First-principles data

[PBEsol] cubic potassium metatantalate: direction-averaged optical dielectric constant = 5.532, directionally averaged long-wavelength refractive index = 2.352, birefringence (ne − no) = 0.000 [experiment: electronic permittivity = 4.592, refractive index = 2.152 (single crystal, refractive index at 1539 nm)]
[PBE] rhombohedral ordered Cd0.5Zn0.5Te (R3m, No. 160), +1% uniaxial strain along [11-20]: electron effective mass = 0.06 m_e
[r²SCAN] orthorhombic TaW (Cmmm, No. 65): lowest q = 0 optical phonon frequency ν_opt (minus sign if imaginary) = 143.1 1/cm
[PBE] orthorhombic Ba2CaHf3O9 (Amm2, No. 38): atomic volume = 15 Å³/atom
[r²SCAN+D3(BJ)] orthorhombic AlBN2 (Amm2, No. 38): theoretical direct band gap = 2.696 eV
[PBE] cubic RbPbI3 (Pm-3m): Poisson's ratio νH in the Hill approximation = 0.318, polycrystalline longitudinal sound velocity = 2.320 km/s, transverse sound velocity vt of the polycrystalline aggregate = 1.199 km/s, elastic Debye temperature θD = 107.0 K
[LDA] ordered WSe0.5S1.5, isolated sheet: mean NN distance = 2.405 Å, vertical distance between the top and bottom atoms = 3.278 Å, a = 3.155 Å, b lattice parameter = 5.459 Å, mean distance between the tungsten site and the 6 closest atoms = 2.418 Å
[PBEsol] tetragonal Hf2Zn (I4/mmm, No. 139): density ρ = 12.30 g cm⁻³, mean NN distance = 2.872 Å, a = 3.191 Å, mean distance between the zinc site and the 12 closest atoms = 2.978 Å [experiment: a = 3.25, c = 11.21 Å (MoSi2 type)]
[PBE] orthorhombic AuIn4Ni6Pd (Pmm2, No. 25): N(E) within ~0.4 eV of EF = 0.755 states/eV per atom
[MACE-MPA-0 (machine-learned potential)] cubic CaMn2O6Sr (Fm-3m, No. 225) (remark: not the ground state): atomic volume = 11 Å³/atom
[GFN1-xTB (tight binding)] hexagonal indium mononitride, +1% biaxial strain in the (0001) plane: lowest q = 0 optical phonon frequency ν_opt (minus sign if imaginary) = 67.58 1/cm
[MACE-MPA-0 (machine-learned potential)] tetragonal HfNb2O6 (I4/mmm, No. 139) (remark: without LO-TO splitting): top zone-centre optical mode = 610 1/cm
[r²SCAN] monoclinic potassium tetrachloridoferrate(III) (KFeCl4) (P2_1/c, No. 14), no spin: atomic volume = 27 Å³/atom [experiment: KFeCl4 (P21): volume = 29.37 Å³/atom (293 K, diffraction)]
[GW (G0W0@PBE)] hexagonal aluminium nitride (AlN) (P6_3/mmc, No. 194): theoretical direct band gap = 3.936 eV [experiment: AlN (F-43m): smallest direct gap = 5.93 eV (film, spectroscopic ellipsometry)]
[HSE06] trigonal ordered AlSe0.75S0.25 (P3m1, No. 156), -1.5% biaxial strain in the (0001) plane: theoretical band-gap energy = 2.1 eV
[PBE] monoclinic Se5TaV (Pm, No. 6): formation energy from the elements = -0.3 eV per atom
[PBE+D3(BJ)] cubic elemental selenium (Se) (Pm-3m, No. 221): B0 = 79 GPa [experiment: Se (phase not stated): bulk modulus = 9.1 GPa (298 K, isothermal)]
[WC] fcc cobalt metal: magnetic moment = 1.6 μ_B/atom [experiment: saturation moment per atom = 1.7 μB (fcc, bulk phase value)]
[r²SCAN] orthorhombic ordered PtGe0.5Si0.5 (Pmc2_1, No. 26), -1.5% biaxial strain in the (001) plane: N(E) within ~0.2 eV of EF = 0.229 states/eV per atom, E_strain = 5.952 meV per atom, average in-plane normal stress (+ tensile, − compressive) = -3.981 GPa
[revPBE] monoclinic Ag2Ni3PdSn2 (Pm, No. 6): formation energy from the elements = 0.0 eV per atom
[PBE] trigonal C2HfSi (P3m1, No. 156): atomic volume = 13 Å³/atom
[PBE] AsPSe2Te, isolated sheet, +6% uniaxial strain in its plane, at right angles to a shortest lattice vector: a = 3.764 Å, b lattice parameter = 10.51 Å, mean NN distance = 2.496 Å, vertical distance between the top and bottom atoms = 5.452 Å, d_min(Te–first shell) = 2.623 Å, longest Te bond length in the first coordination shell = 2.803 Å
[optB88-vdW] rhombohedral Bi4Ge2Se3Te5 (R3m, No. 160): N(E) within ~0.4 eV of EF = 0.399 states/eV per atom
[PBE0@PBE] tetragonal ordered Hf0.75Zr0.25O2 (P-4m2, No. 115), -0.75% biaxial strain in the (100) plane: theoretical direct band gap = 7.091 eV
[PBEsol] C40 chromium disilicide (P6_222, No. 180), at 4.5 GPa (remark: without LO-TO splitting): top zone-centre optical mode = 498 1/cm [experiment: CrSi2 (P6422) at ambient pressure: highest zone-centre phonon = 456 cm⁻¹ (single crystal, 295 K, circularly polarised Raman)]
[PBE] orthorhombic titanium monosilicide (TiSi) (Cmmm, No. 65), +1% uniaxial strain along [100]: a = 3.694 Å, b lattice parameter = 4.158 Å, c-axis lattice parameter = 3.806 Å, density ρ = 4.315 g cm⁻³, mean NN distance = 2.652 Å, d_min(Ti–first shell) = 2.652 Å [experiment: unstrained TiSi (Pnma): density = 4.32 g/cm³ (X-ray)]
[HSE06@PBE] monoclinic ordered Mg0.125Zn0.875Te (Pm, No. 6): theoretical direct band gap = 2.225 eV
[PBEsol] orthorhombic FeNi (Fmmm, No. 69), +1% uniaxial strain along [100]: atomic volume = 11 Å³/atom [experiment: unstrained FeNi (P4/mmm): volume = 11.49 Å³/atom (diffraction)]
[MEAM (force field)] α-elemental iron: GH = 86.20 GPa, VRH Young's modulus = 221.9 GPa, elastic stiffness constant C11 = 242.3 GPa, elastic stiffness constant C12 = 139.0 GPa, elastic stiffness constant C44 = 121.5 GPa, Poisson's ratio νH in the Hill approximation = 0.287 [experiment: shear modulus = 80 GPa (99.9+% purity), Young's modulus = 206 GPa (commercially pure), C11 = 237 GPa (α, single crystal), C12 = 141 GPa (α, bcc, single crystal, 298 K), C44 = 117 GPa (bcc), Poisson's ratio = 0.29 (polycrystal, 295 K)]
[PBE] rhombohedral Co7Mo3Nb2W (R3m, No. 160): N(E) within ~0.4 eV of EF = 1.216 states/eV per atom, spin polarisation near the Fermi level = -8.72 %, highest spin magnetic moment among all atomic sites = 1.249 μ_B
[PET-OMat-S (machine-learned potential)] trigonal CrSe2Zn (P3m1, No. 156): atomic volume = 24 Å³/atom
[PBEsol] orthorhombic AlInMgO4 (Imma, No. 74), -2% uniaxial strain along [001]: longest Al bond length in the first coordination shell = 1.999 Å, average strain perpendicular to the loading direction = 0.784 %